Relaxed structures from a DFT study of Au on Mo's site in MoS2 (R3m)

They can include metastable forms and reference structures, such as a clean host or a free molecule. Learned potentials proposed many of the starting structures, and made any amorphous part.

A periodic cell (AuMo15S32, charge -1, net moment 2 μB), relaxed in HSE06:
48
Lattice="6.3508 -3.6667 -6.1949 0 7.3333 -6.1949 6.3508 3.6667 6.1949" pbc="T T T"
S 6.354 -1.673 -7.777
S 4.762 0.974 -7.758
S 7.946 0.974 -7.758
S 3.217 3.661 -7.754
S 9.49 3.662 -7.754
S 6.354 3.686 -7.749
S 1.686 6.41 -7.695
S 11.021 6.411 -7.695
Mo 4.769 -0.838 -6.228
Mo 7.94 -0.838 -6.227
Mo 3.195 1.854 -6.203
Mo 6.355 1.864 -6.212
Mo 9.515 1.854 -6.203
Mo 1.698 4.513 -6.178
Mo 11.012 4.514 -6.178
Mo 4.784 4.59 -6.201
Mo 7.925 4.59 -6.2
Mo 6.355 7.324 -6.204
S 6.355 -1.742 -4.721
S 4.772 0.953 -4.667
S 7.937 0.953 -4.667
S 6.354 3.676 -4.661
S 3.24 3.641 -4.632
S 9.469 3.641 -4.633
S 1.753 6.364 -4.613
S 4.816 6.411 -4.635
S 7.892 6.411 -4.635
S 10.955 6.364 -4.612
S 4.805 -0.921 -1.567
S 7.903 -0.921 -1.567
S 6.354 1.846 -1.537
S 3.176 1.856 -1.536
S 9.531 1.856 -1.535
S 4.769 4.603 -1.539
S 7.939 4.603 -1.539
S 6.354 7.351 -1.501
Mo 3.307 0.023 0.003
Mo 9.402 0.023 0.003
Mo 4.766 2.772 -0.01
Mo 7.943 2.772 -0.009
Mo 6.355 5.505 0.003
Au 6.355 10.442 0.077
S 6.354 1.847 1.519
S 3.165 1.87 1.509
S 9.544 1.87 1.51
S 4.762 4.597 1.532
S 7.947 4.597 1.532
S 6.354 7.334 1.526

A periodic cell (AuMo15S32, charge -2, net moment 1 μB), relaxed in HSE06 with forces of up to 0.13 eV/Å left:
48
Lattice="6.3508 -3.6667 -6.1949 0 7.3333 -6.1949 6.3508 3.6667 6.1949" pbc="T T T"
S 4.77 0.979 -7.751
S 7.939 0.98 -7.751
S 3.225 3.649 -7.761
S 9.484 3.65 -7.761
S 6.355 -1.675 -7.727
S 6.354 3.686 -7.746
S 1.7 6.384 -7.722
S 11.009 6.385 -7.721
Mo 4.776 -0.81 -6.204
Mo 7.933 -0.809 -6.203
Mo 3.206 1.861 -6.198
Mo 6.355 1.872 -6.203
Mo 9.504 1.862 -6.198
Mo 1.682 4.464 -6.191
Mo 11.028 4.466 -6.191
Mo 4.781 4.587 -6.201
Mo 7.929 4.587 -6.201
Mo 6.355 7.32 -6.2
S 6.355 -1.688 -4.693
S 4.774 0.976 -4.65
S 7.935 0.977 -4.65
S 6.355 3.684 -4.658
S 3.235 3.643 -4.632
S 9.475 3.645 -4.632
S 1.723 6.367 -4.644
S 4.813 6.402 -4.635
S 7.897 6.402 -4.635
S 10.988 6.368 -4.643
S 4.808 -0.927 -1.567
S 7.902 -0.927 -1.566
S 3.157 1.848 -1.519
S 6.354 1.842 -1.527
S 9.55 1.849 -1.519
S 4.756 4.588 -1.53
S 7.952 4.588 -1.53
S 6.354 7.307 -1.512
Mo 3.308 0.002 0
Mo 9.403 0.003 0
Mo 4.759 2.761 -0.001
Mo 7.95 2.762 -0.001
Mo 6.354 5.483 0.004
Au 6.356 10.387 0.022
S 6.355 1.839 1.523
S 3.154 1.852 1.513
S 9.555 1.852 1.512
S 4.752 4.588 1.533
S 7.956 4.588 1.533
S 6.354 7.306 1.519

A periodic cell (AuMo15S32, charge -3), relaxed in HSE06 with forces of up to 0.14 eV/Å left:
48
Lattice="6.3508 -3.6667 -6.1949 0 7.3333 -6.1949 6.3508 3.6667 6.1949" pbc="T T T"
S 3.227 3.634 -7.761
S 9.472 3.635 -7.761
S 4.811 6.39 -7.764
S 7.889 6.39 -7.763
S 6.35 -1.719 -7.724
S 4.77 0.944 -7.742
S 7.929 0.944 -7.741
S 6.349 3.664 -7.745
S 1.718 6.389 -7.72
S 10.98 6.388 -7.72
Mo 4.746 -0.843 -6.194
Mo 7.953 -0.842 -6.192
Mo 3.208 1.849 -6.196
Mo 6.35 1.849 -6.199
Mo 9.492 1.85 -6.196
Mo 1.684 4.462 -6.197
Mo 11.015 4.463 -6.197
Mo 4.781 4.572 -6.2
Mo 7.919 4.572 -6.2
Mo 6.35 7.292 -6.196
S 6.35 -1.714 -4.663
S 6.35 3.665 -4.656
S 1.718 6.383 -4.67
S 10.982 6.383 -4.668
S 4.771 0.949 -4.649
S 7.928 0.95 -4.649
S 3.23 3.635 -4.634
S 9.47 3.636 -4.634
S 4.813 6.384 -4.628
S 7.887 6.385 -4.628
S 3.164 1.846 -1.511
S 6.348 1.825 -1.521
S 9.534 1.846 -1.513
S 4.752 4.58 -1.526
S 7.946 4.581 -1.527
S 6.349 7.308 -1.515
Mo 3.328 0.004 0.003
Mo 9.373 0.005 0.002
Mo 4.758 2.754 0.005
Mo 7.941 2.754 0.004
Mo 6.349 5.483 0.003
Au 6.35 10.373 -0.001
S 3.163 1.844 1.519
S 6.35 1.823 1.528
S 9.536 1.845 1.518
S 4.75 4.585 1.534
S 7.949 4.585 1.534
S 6.349 7.312 1.512

A periodic cell (AuMo15S32, charge +3), relaxed in HSE06:
48
Lattice="6.3508 -3.6667 -6.1949 0 7.3333 -6.1949 6.3508 3.6667 6.1949" pbc="T T T"
S 6.362 -1.609 -7.859
S 1.777 6.314 -7.852
S 4.751 0.959 -7.75
S 3.2 3.641 -7.743
S 6.368 3.679 -7.733
S 9.533 3.686 -7.681
S 7.935 6.402 -7.702
S 11.058 6.4 -7.615
Mo 4.755 -0.843 -6.224
Mo 6.358 1.847 -6.205
Mo 1.647 4.541 -6.209
Mo 4.778 4.588 -6.201
Mo 7.918 4.575 -6.156
Mo 11.043 4.578 -6.066
Mo 9.466 7.284 -6.11
S 6.355 -1.775 -4.746
S 4.77 0.938 -4.665
S 7.95 0.925 -4.666
S 3.2 3.662 -4.658
S 1.636 6.401 -4.738
S 4.775 6.418 -4.652
S 9.463 3.598 -4.601
S 6.329 3.656 -4.642
S 7.864 6.402 -4.6
S 10.888 6.275 -4.476
S 4.851 -0.929 -1.578
S 3.229 1.867 -1.58
S 1.625 4.672 -1.574
S 6.386 1.843 -1.543
S 9.533 1.8 -1.503
S 4.794 4.604 -1.537
S 7.926 4.58 -1.523
S 6.32 7.366 -1.479
Au 0.376 0.212 -0.22
Mo 3.279 -0.023 -0.065
Mo 1.62 2.843 -0.066
Mo 6.354 0.014 0.007
Mo 7.949 2.747 0.018
Mo 4.796 2.762 -0.015
Mo 3.196 5.495 0.012
Mo 6.355 5.509 0.026
Mo 9.524 5.5 0
S 3.182 1.838 1.479
S 6.353 1.847 1.551
S 9.555 1.841 1.557
S 4.78 4.57 1.555
S 7.946 4.582 1.556
S 6.378 7.345 1.574

A periodic cell (AuMo15S32, charge -1), relaxed in HSE06 with forces of up to 0.14 eV/Å left:
48
Lattice="6.3508 -3.6667 -6.1949 0 7.3333 -6.1949 6.3508 3.6667 6.1949" pbc="T T T"
S 6.353 -1.629 -7.753
S 4.764 0.997 -7.754
S 7.944 0.998 -7.754
S 3.217 3.656 -7.758
S 6.355 3.701 -7.757
S 9.492 3.659 -7.757
S 1.7 6.375 -7.714
S 11.012 6.38 -7.712
Mo 4.786 -0.807 -6.217
Mo 7.919 -0.807 -6.218
Mo 3.192 1.863 -6.2
Mo 6.354 1.892 -6.208
Mo 9.517 1.864 -6.201
Mo 1.675 4.478 -6.184
Mo 11.036 4.482 -6.184
Mo 4.785 4.593 -6.203
Mo 7.925 4.594 -6.203
S 6.354 -1.654 -4.692
S 4.773 0.984 -4.66
S 7.936 0.984 -4.661
S 6.355 3.696 -4.655
S 3.238 3.645 -4.633
S 9.473 3.647 -4.633
S 1.747 6.348 -4.623
S 4.81 6.416 -4.649
S 7.9 6.417 -4.649
S 10.967 6.353 -4.622
S 4.803 -0.913 -1.556
S 7.908 -0.912 -1.555
S 3.154 1.845 -1.528
S 9.551 1.847 -1.528
S 6.353 1.855 -1.539
S 4.761 4.591 -1.537
S 7.945 4.591 -1.537
S 6.353 7.312 -1.511
Mo 3.272 0.002 -0.001
Mo 6.355 0.011 -0.008
Mo 9.437 0.006 0
Mo 4.758 2.763 -0.007
Mo 7.949 2.764 -0.006
Mo 6.354 5.483 0.004
Au 6.358 10.385 0.048
S 3.147 1.853 1.507
S 6.353 1.854 1.524
S 9.558 1.855 1.508
S 4.755 4.585 1.534
S 7.952 4.586 1.535
S 6.354 7.303 1.528

A periodic cell (AuMo15S32, charge +1), relaxed in HSE06 with forces of up to 0.14 eV/Å left:
48
Lattice="6.3508 -3.6667 -6.1949 0 7.3333 -6.1949 6.3508 3.6667 6.1949" pbc="T T T"
S 6.343 -1.6 -7.852
S 7.952 1.014 -7.768
S 1.751 6.304 -7.848
S 4.842 6.391 -7.771
S 6.353 3.673 -7.735
S 9.523 3.679 -7.698
S 7.952 6.408 -7.697
S 11.131 6.416 -7.591
Mo 7.94 -0.793 -6.253
Mo 3.273 7.267 -6.255
Mo 6.339 1.846 -6.205
Mo 9.519 1.837 -6.184
Mo 4.765 4.577 -6.205
Mo 7.916 4.57 -6.167
Mo 11.077 4.56 -6.115
Mo 9.501 7.285 -6.101
S 6.342 -1.751 -4.737
S 4.75 0.934 -4.656
S 7.93 0.946 -4.658
S 3.173 3.654 -4.663
S 1.615 6.378 -4.744
S 4.773 6.399 -4.653
S 9.477 3.622 -4.614
S 6.322 3.657 -4.649
S 7.872 6.398 -4.614
S 10.965 6.318 -4.542
S 3.194 1.85 -1.563
S 11.087 4.61 -1.558
S 9.522 7.305 -1.551
S 6.356 1.828 -1.542
S 9.511 1.803 -1.495
S 4.757 4.584 -1.532
S 7.912 4.558 -1.519
S 6.309 7.31 -1.509
Au 0.47 0.286 -0.185
Mo 6.344 0.002 0.005
Mo 4.77 2.745 -0.011
Mo 7.916 2.723 0.021
Mo 11.051 2.815 -0.018
Mo 6.327 5.481 0.019
Mo 9.518 5.495 -0.005
Mo 7.93 8.151 -0.016
S 3.153 1.821 1.474
S 4.747 4.558 1.55
S 7.928 4.568 1.546
S 6.323 1.828 1.555
S 9.528 1.85 1.561
S 6.359 7.303 1.56

A periodic cell (AuMo15S32, charge -3, net moment 2 μB), relaxed in HSE06 with forces of up to 0.13 eV/Å left:
48
Lattice="6.3508 -3.6667 -6.1949 0 7.3333 -6.1949 6.3508 3.6667 6.1949" pbc="T T T"
S 6.28 -1.62 -7.769
S 4.755 0.976 -7.77
S 7.933 0.969 -7.753
S 3.22 3.63 -7.769
S 1.706 6.254 -7.759
S 6.353 3.67 -7.749
S 9.499 3.653 -7.743
S 4.8 6.39 -7.749
S 7.921 6.403 -7.739
S 11.053 6.37 -7.721
Mo 7.919 -0.801 -6.195
Mo 9.498 1.841 -6.199
Mo 3.208 1.851 -6.203
Mo 6.345 1.855 -6.204
Mo 11.063 4.526 -6.199
Mo 4.778 4.565 -6.202
Mo 7.921 4.574 -6.201
Mo 3.265 7.263 -6.194
Mo 6.345 7.312 -6.197
Mo 9.462 7.322 -6.196
S 6.353 3.669 -4.658
S 9.496 3.652 -4.655
S 7.92 6.399 -4.655
S 11.051 6.367 -4.673
S 6.282 -1.609 -4.619
S 4.756 0.98 -4.634
S 7.931 0.975 -4.644
S 3.223 3.627 -4.634
S 1.72 6.247 -4.623
S 4.805 6.384 -4.643
S 3.14 1.819 -1.51
S 6.333 1.823 -1.53
S 9.509 1.821 -1.522
S 4.746 4.568 -1.532
S 7.936 4.58 -1.526
S 6.33 7.319 -1.519
Au 0.477 0.292 0.006
Mo 4.745 2.736 0
Mo 7.919 2.739 0
Mo 11.025 2.886 -0.004
Mo 6.331 5.482 0
Mo 8.01 8.101 -0.004
S 3.14 1.819 1.509
S 6.332 1.822 1.532
S 9.513 1.82 1.516
S 4.743 4.568 1.533
S 7.94 4.581 1.525
S 6.33 7.324 1.51

A periodic cell (AuMo15S32, charge -2, net moment 3 μB), relaxed in HSE06:
48
Lattice="6.3508 -3.6667 -6.1949 0 7.3333 -6.1949 6.3508 3.6667 6.1949" pbc="T T T"
S 6.354 -1.691 -7.766
S 4.764 0.968 -7.754
S 7.944 0.968 -7.754
S 6.353 3.678 -7.753
S 1.756 6.38 -7.752
S 10.95 6.378 -7.753
S 3.215 3.662 -7.746
S 9.491 3.661 -7.746
Mo 4.772 -0.842 -6.222
Mo 7.941 -0.841 -6.222
Mo 3.196 1.854 -6.202
Mo 6.355 1.862 -6.21
Mo 9.512 1.854 -6.202
Mo 1.696 4.548 -6.18
Mo 11.012 4.547 -6.18
Mo 4.792 4.586 -6.202
Mo 7.917 4.586 -6.202
S 6.356 -1.757 -4.718
S 4.773 0.952 -4.664
S 7.937 0.952 -4.664
S 6.354 3.673 -4.658
S 3.237 3.645 -4.641
S 9.471 3.644 -4.641
S 1.819 6.347 -4.573
S 10.888 6.345 -4.571
S 4.822 6.411 -4.642
S 7.886 6.411 -4.641
S 4.812 -0.92 -1.563
S 7.896 -0.92 -1.563
S 9.534 1.85 -1.529
S 3.175 1.851 -1.53
S 6.354 1.852 -1.535
S 4.77 4.611 -1.537
S 7.938 4.61 -1.537
S 6.354 7.376 -1.498
Mo 3.309 0.012 0
Mo 6.355 -0.003 -0.009
Mo 9.401 0.009 0.001
Mo 4.766 2.776 -0.008
Mo 7.944 2.776 -0.007
Mo 6.355 5.52 0.004
Au 6.353 10.473 0.077
S 3.165 1.86 1.506
S 6.355 1.852 1.521
S 9.545 1.859 1.506
S 4.764 4.605 1.532
S 7.945 4.604 1.532
S 6.354 7.363 1.52

A periodic cell (AuMo15S32, net moment 1 μB), relaxed in HSE06 with forces of up to 0.15 eV/Å left:
48
Lattice="6.3508 -3.6667 -6.1949 0 7.3333 -6.1949 6.3508 3.6667 6.1949" pbc="T T T"
S 6.351 -1.649 -7.791
S 4.759 0.988 -7.755
S 7.947 0.983 -7.754
S 3.215 3.663 -7.752
S 9.493 3.66 -7.75
S 6.354 3.69 -7.749
S 1.685 6.396 -7.706
S 11.02 6.395 -7.707
Mo 4.784 -0.823 -6.226
Mo 7.93 -0.838 -6.232
Mo 3.185 1.857 -6.2
Mo 6.354 1.873 -6.209
Mo 9.522 1.851 -6.201
Mo 1.689 4.511 -6.178
Mo 11.022 4.51 -6.178
Mo 4.786 4.593 -6.199
Mo 7.924 4.591 -6.199
Mo 9.417 7.331 -6.193
S 6.349 -1.715 -4.702
S 4.769 0.965 -4.665
S 7.937 0.956 -4.669
S 6.354 3.681 -4.656
S 3.237 3.645 -4.63
S 9.473 3.641 -4.632
S 1.746 6.362 -4.612
S 4.814 6.414 -4.638
S 7.892 6.412 -4.636
S 10.96 6.358 -4.61
S 4.805 -0.92 -1.565
S 7.902 -0.922 -1.566
S 6.357 1.85 -1.544
S 9.541 1.845 -1.53
S 3.17 1.85 -1.538
S 4.77 4.598 -1.539
S 7.939 4.599 -1.539
S 6.354 7.341 -1.504
Mo 3.29 0.005 0.001
Mo 6.356 0.008 -0.009
Mo 4.767 2.766 -0.011
Mo 7.946 2.769 -0.009
Mo 6.356 5.498 0.005
Au 6.353 10.466 0.072
S 3.159 1.863 1.505
S 6.356 1.85 1.525
S 9.551 1.857 1.503
S 4.764 4.588 1.534
S 7.947 4.59 1.536
S 6.354 7.327 1.529

A periodic cell (AuMo15S32, charge +2, net moment 1 μB), relaxed in DD-RSH-CAM with forces of up to 0.14 eV/Å left:
48
Lattice="6.3508 -3.6667 -6.1949 0 7.3333 -6.1949 6.3508 3.6667 6.1949" pbc="T T T"
S 6.35 -1.585 -7.857
S 4.747 0.959 -7.752
S 7.966 1.013 -7.77
S 1.751 6.308 -7.849
S 6.36 3.679 -7.738
S 9.523 3.678 -7.702
S 7.945 6.407 -7.704
S 11.092 6.402 -7.616
Mo 7.959 -0.802 -6.256
Mo 3.269 7.29 -6.258
Mo 4.736 -0.835 -6.219
Mo 6.352 1.852 -6.206
Mo 4.769 4.584 -6.207
Mo 7.919 4.575 -6.167
Mo 11.065 4.553 -6.11
Mo 9.486 7.268 -6.099
S 6.354 -1.734 -4.73
S 4.762 0.945 -4.662
S 7.944 0.943 -4.662
S 3.188 3.66 -4.66
S 1.621 6.385 -4.741
S 4.768 6.409 -4.656
S 9.474 3.615 -4.61
S 6.326 3.662 -4.649
S 7.861 6.398 -4.61
S 10.926 6.301 -4.515
S 4.838 -0.933 -1.58
S 3.208 1.858 -1.572
S 9.539 7.308 -1.558
S 6.373 1.834 -1.546
S 9.533 1.798 -1.493
S 4.775 4.59 -1.537
S 7.926 4.564 -1.523
S 6.318 7.326 -1.504
Au 0.415 0.266 -0.197
Mo 6.345 0.008 0.001
Mo 7.936 2.73 0.018
Mo 4.783 2.75 -0.016
Mo 3.184 5.501 0.009
Mo 6.345 5.489 0.016
Mo 9.524 5.501 -0.006
Mo 7.967 8.171 -0.021
S 3.168 1.831 1.476
S 6.339 1.835 1.549
S 4.766 4.562 1.547
S 7.941 4.572 1.545
S 9.548 1.846 1.555
S 6.369 7.318 1.556

A periodic cell (AuMo15S32, charge +1, net moment 2 μB), relaxed in DD-RSH-CAM with forces of up to 0.13 eV/Å left:
48
Lattice="6.3508 -3.6667 -6.1949 0 7.3333 -6.1949 6.3508 3.6667 6.1949" pbc="T T T"
S 6.318 -1.607 -7.845
S 7.957 1.003 -7.765
S 1.754 6.278 -7.848
S 4.838 6.392 -7.773
S 6.364 3.675 -7.73
S 9.523 3.68 -7.693
S 7.947 6.405 -7.697
S 11.104 6.417 -7.613
Mo 7.937 -0.815 -6.255
Mo 3.266 7.277 -6.257
Mo 3.179 1.836 -6.199
Mo 6.346 1.845 -6.204
Mo 9.525 1.831 -6.183
Mo 4.769 4.58 -6.203
Mo 7.923 4.575 -6.161
Mo 6.339 7.328 -6.188
Mo 11.057 4.554 -6.099
Mo 9.472 7.305 -6.105
S 6.314 -1.77 -4.753
S 1.61 6.36 -4.753
S 7.934 0.929 -4.662
S 4.765 6.402 -4.652
S 4.76 0.948 -4.646
S 3.2 3.649 -4.645
S 9.474 3.616 -4.606
S 6.329 3.657 -4.649
S 7.875 6.4 -4.608
S 10.945 6.31 -4.504
S 3.191 1.849 -1.57
S 11.097 4.63 -1.569
S 9.556 7.296 -1.571
S 6.36 1.829 -1.535
S 9.5 1.796 -1.494
S 4.767 4.587 -1.531
S 7.921 4.574 -1.519
S 6.299 7.334 -1.491
Au 0.427 0.245 -0.203
Mo 4.764 2.744 -0.013
Mo 7.922 2.744 0.02
Mo 11.05 2.85 -0.023
Mo 6.339 5.488 0.02
Mo 7.994 8.146 -0.023
S 3.148 1.818 1.475
S 6.326 1.831 1.546
S 4.756 4.557 1.548
S 7.939 4.582 1.547
S 9.521 1.848 1.557
S 6.359 7.321 1.555

A periodic cell (AuMo15S32, charge -1, net moment 2 μB), relaxed in DD-RSH-CAM with forces of up to 0.10 eV/Å left:
48
Lattice="6.3508 -3.6667 -6.1949 0 7.3333 -6.1949 6.3508 3.6667 6.1949" pbc="T T T"
S 6.354 -1.671 -7.779
S 4.762 0.973 -7.756
S 7.946 0.974 -7.757
S 3.218 3.661 -7.753
S 9.489 3.661 -7.753
S 6.354 3.685 -7.748
S 1.693 6.408 -7.7
S 11.014 6.408 -7.699
Mo 4.771 -0.838 -6.226
Mo 7.939 -0.838 -6.226
Mo 3.194 1.854 -6.203
Mo 6.355 1.863 -6.211
Mo 9.516 1.854 -6.203
Mo 1.699 4.513 -6.178
Mo 11.011 4.514 -6.179
Mo 4.786 4.59 -6.201
Mo 7.924 4.591 -6.2
Mo 6.355 7.326 -6.204
S 6.355 -1.736 -4.715
S 4.772 0.954 -4.667
S 7.938 0.954 -4.668
S 6.354 3.675 -4.661
S 3.242 3.64 -4.633
S 9.468 3.641 -4.633
S 1.759 6.362 -4.609
S 4.818 6.41 -4.635
S 7.89 6.41 -4.634
S 10.95 6.361 -4.608
S 4.807 -0.922 -1.568
S 7.901 -0.922 -1.567
S 6.354 1.847 -1.538
S 3.175 1.856 -1.535
S 9.532 1.856 -1.535
S 4.769 4.603 -1.539
S 7.939 4.603 -1.539
S 6.354 7.352 -1.501
Mo 3.308 0.021 0.002
Mo 9.401 0.021 0.003
Mo 4.766 2.771 -0.01
Mo 7.944 2.772 -0.01
Mo 6.355 5.505 0.003
Au 6.355 10.451 0.076
S 6.354 1.848 1.519
S 3.165 1.869 1.509
S 9.544 1.87 1.509
S 4.763 4.597 1.531
S 7.946 4.597 1.532
S 6.354 7.335 1.525

A periodic cell (AuMo15S32, charge -2, net moment 1 μB), relaxed in DD-RSH-CAM with forces of up to 0.12 eV/Å left:
48
Lattice="6.3508 -3.6667 -6.1949 0 7.3333 -6.1949 6.3508 3.6667 6.1949" pbc="T T T"
S 4.769 0.978 -7.75
S 3.226 3.648 -7.761
S 9.483 3.65 -7.761
S 4.809 6.405 -7.762
S 6.356 -1.674 -7.731
S 7.94 0.979 -7.75
S 6.354 3.684 -7.745
S 1.706 6.382 -7.728
S 11.004 6.384 -7.726
Mo 4.776 -0.811 -6.204
Mo 7.931 -0.81 -6.204
Mo 3.206 1.861 -6.198
Mo 6.355 1.87 -6.203
Mo 9.505 1.863 -6.198
Mo 1.687 4.465 -6.191
Mo 11.024 4.469 -6.191
Mo 4.782 4.586 -6.201
Mo 7.927 4.587 -6.201
Mo 6.354 7.321 -6.2
S 6.356 -1.688 -4.69
S 4.774 0.975 -4.651
S 7.936 0.976 -4.652
S 6.355 3.682 -4.659
S 3.237 3.643 -4.631
S 9.473 3.645 -4.631
S 1.728 6.364 -4.639
S 4.814 6.401 -4.635
S 7.895 6.402 -4.635
S 10.983 6.367 -4.639
S 7.9 -0.928 -1.566
S 3.157 1.848 -1.519
S 6.354 1.842 -1.527
S 9.55 1.849 -1.519
S 4.757 4.589 -1.529
S 7.951 4.588 -1.529
S 6.354 7.311 -1.51
Mo 3.308 0 0
Mo 9.402 0.002 0
Mo 4.759 2.761 -0.001
Mo 7.949 2.761 -0.001
Mo 6.355 5.485 0.004
Au 6.356 10.399 0.021
S 6.354 1.84 1.522
S 3.153 1.851 1.512
S 9.555 1.852 1.512
S 4.753 4.588 1.533
S 7.956 4.588 1.533
S 6.355 7.309 1.517

A periodic cell (AuMo15S32, charge -3), relaxed in DD-RSH-CAM with forces of up to 0.10 eV/Å left:
48
Lattice="6.3508 -3.6667 -6.1949 0 7.3333 -6.1949 6.3508 3.6667 6.1949" pbc="T T T"
S 3.227 3.635 -7.76
S 9.471 3.635 -7.76
S 4.812 6.39 -7.764
S 7.887 6.39 -7.763
S 6.35 -1.717 -7.728
S 4.77 0.943 -7.741
S 7.929 0.944 -7.74
S 6.349 3.663 -7.745
S 1.724 6.387 -7.724
S 10.975 6.386 -7.724
Mo 4.749 -0.843 -6.194
Mo 7.95 -0.843 -6.192
Mo 3.207 1.85 -6.196
Mo 6.35 1.848 -6.199
Mo 9.493 1.851 -6.196
Mo 1.685 4.463 -6.197
Mo 11.014 4.464 -6.197
Mo 4.782 4.572 -6.2
Mo 7.918 4.572 -6.2
Mo 6.35 7.294 -6.196
S 6.35 -1.713 -4.66
S 4.771 0.949 -4.65
S 6.35 3.664 -4.656
S 1.723 6.38 -4.665
S 10.976 6.38 -4.664
S 7.928 0.95 -4.65
S 3.23 3.635 -4.635
S 9.469 3.636 -4.634
S 4.815 6.384 -4.628
S 7.885 6.384 -4.629
S 3.163 1.845 -1.51
S 6.348 1.826 -1.521
S 9.534 1.845 -1.511
S 4.752 4.58 -1.526
S 7.945 4.581 -1.527
S 6.349 7.31 -1.514
Mo 3.328 0.001 0.003
Mo 9.373 0.002 0.002
Mo 4.758 2.754 0.005
Mo 7.941 2.754 0.004
Mo 6.349 5.485 0.003
Au 6.35 10.384 -0.002
S 3.162 1.843 1.518
S 6.35 1.824 1.529
S 9.537 1.843 1.517
S 4.751 4.585 1.534
S 7.948 4.585 1.534
S 6.349 7.314 1.512

A periodic cell (AuMo15S32, charge +3), relaxed in DD-RSH-CAM with forces of up to 0.11 eV/Å left:
48
Lattice="6.3508 -3.6667 -6.1949 0 7.3333 -6.1949 6.3508 3.6667 6.1949" pbc="T T T"
S 6.36 -1.602 -7.859
S 1.782 6.309 -7.853
S 4.75 0.96 -7.749
S 3.2 3.64 -7.741
S 6.368 3.679 -7.733
S 9.534 3.685 -7.68
S 7.933 6.403 -7.703
S 11.049 6.396 -7.622
Mo 4.752 -0.844 -6.223
Mo 6.358 1.847 -6.205
Mo 1.644 4.54 -6.208
Mo 4.778 4.588 -6.201
Mo 7.919 4.576 -6.156
Mo 11.048 4.579 -6.068
Mo 9.466 7.286 -6.112
S 6.354 -1.766 -4.743
S 4.769 0.938 -4.666
S 7.951 0.927 -4.666
S 3.2 3.661 -4.659
S 1.644 6.397 -4.733
S 4.777 6.417 -4.65
S 9.465 3.599 -4.603
S 6.33 3.657 -4.643
S 7.864 6.404 -4.6
S 10.889 6.277 -4.477
S 4.852 -0.929 -1.579
S 3.228 1.867 -1.58
S 1.626 4.673 -1.573
S 6.386 1.843 -1.544
S 9.53 1.802 -1.506
S 4.794 4.603 -1.537
S 7.925 4.579 -1.524
S 6.32 7.362 -1.481
Au 0.376 0.21 -0.218
Mo 3.282 -0.023 -0.064
Mo 1.622 2.843 -0.065
Mo 6.353 0.016 0.007
Mo 7.949 2.746 0.017
Mo 4.796 2.761 -0.015
Mo 3.198 5.494 0.012
Mo 6.355 5.508 0.026
Mo 9.521 5.499 0
S 3.183 1.838 1.48
S 6.353 1.847 1.552
S 9.552 1.842 1.558
S 4.781 4.569 1.555
S 7.945 4.581 1.556
S 6.377 7.342 1.575

A periodic cell (AuMo15S32, charge -1), relaxed in DD-RSH-CAM with forces of up to 0.12 eV/Å left:
48
Lattice="6.3508 -3.6667 -6.1949 0 7.3333 -6.1949 6.3508 3.6667 6.1949" pbc="T T T"
S 6.353 -1.629 -7.755
S 4.763 0.996 -7.753
S 7.944 0.997 -7.753
S 3.218 3.657 -7.757
S 6.355 3.7 -7.756
S 9.492 3.659 -7.757
S 1.707 6.374 -7.717
S 11.004 6.378 -7.715
Mo 4.786 -0.809 -6.217
Mo 7.92 -0.809 -6.219
Mo 3.192 1.863 -6.2
Mo 6.354 1.891 -6.208
Mo 9.517 1.864 -6.201
Mo 1.676 4.479 -6.184
Mo 11.035 4.482 -6.183
Mo 4.786 4.593 -6.203
Mo 7.923 4.594 -6.203
S 6.354 -1.653 -4.69
S 4.773 0.983 -4.661
S 7.936 0.983 -4.662
S 6.355 3.695 -4.655
S 3.239 3.645 -4.633
S 9.472 3.647 -4.633
S 1.754 6.345 -4.62
S 4.812 6.416 -4.649
S 7.898 6.417 -4.648
S 10.96 6.35 -4.619
S 4.805 -0.914 -1.556
S 7.905 -0.913 -1.555
S 3.155 1.845 -1.529
S 9.55 1.847 -1.528
S 6.353 1.855 -1.539
S 4.762 4.591 -1.537
S 7.945 4.592 -1.536
S 6.353 7.314 -1.511
Mo 3.274 0.003 -0.001
Mo 6.355 0.014 -0.009
Mo 9.435 0.006 0
Mo 4.758 2.763 -0.007
Mo 7.949 2.764 -0.006
Mo 6.354 5.485 0.004
Au 6.358 10.395 0.048
S 3.148 1.853 1.507
S 6.353 1.855 1.524
S 9.557 1.855 1.508
S 4.756 4.585 1.534
S 7.951 4.586 1.534
S 6.354 7.305 1.527

A periodic cell (AuMo15S32, charge +1), relaxed in DD-RSH-CAM with forces of up to 0.13 eV/Å left:
48
Lattice="6.3508 -3.6667 -6.1949 0 7.3333 -6.1949 6.3508 3.6667 6.1949" pbc="T T T"
S 6.341 -1.595 -7.852
S 1.757 6.299 -7.851
S 7.952 1.014 -7.766
S 4.844 6.39 -7.771
S 6.353 3.672 -7.735
S 9.522 3.677 -7.697
S 7.95 6.408 -7.698
S 11.12 6.411 -7.601
Mo 7.941 -0.794 -6.252
Mo 3.276 7.268 -6.254
Mo 6.339 1.845 -6.204
Mo 9.519 1.836 -6.183
Mo 4.765 4.577 -6.204
Mo 7.916 4.57 -6.167
Mo 11.077 4.562 -6.117
Mo 9.5 7.288 -6.103
S 6.342 -1.743 -4.733
S 4.749 0.935 -4.656
S 7.93 0.947 -4.658
S 3.174 3.653 -4.663
S 1.623 6.374 -4.738
S 4.775 6.399 -4.652
S 9.478 3.622 -4.615
S 6.323 3.657 -4.65
S 7.874 6.398 -4.615
S 10.965 6.319 -4.542
S 3.193 1.849 -1.562
S 11.087 4.61 -1.557
S 6.356 1.829 -1.543
S 9.509 1.804 -1.497
S 4.758 4.583 -1.532
S 7.911 4.558 -1.52
S 6.31 7.31 -1.509
S 9.523 7.305 -1.55
Au 0.467 0.281 -0.181
Mo 6.343 0.003 0.005
Mo 4.77 2.744 -0.011
Mo 7.915 2.724 0.021
Mo 11.05 2.815 -0.017
Mo 6.327 5.481 0.019
Mo 9.517 5.494 -0.005
Mo 7.931 8.152 -0.015
S 3.154 1.821 1.475
S 7.928 4.568 1.546
S 6.324 1.828 1.555
S 9.527 1.85 1.561
S 4.748 4.557 1.55
S 6.359 7.304 1.559
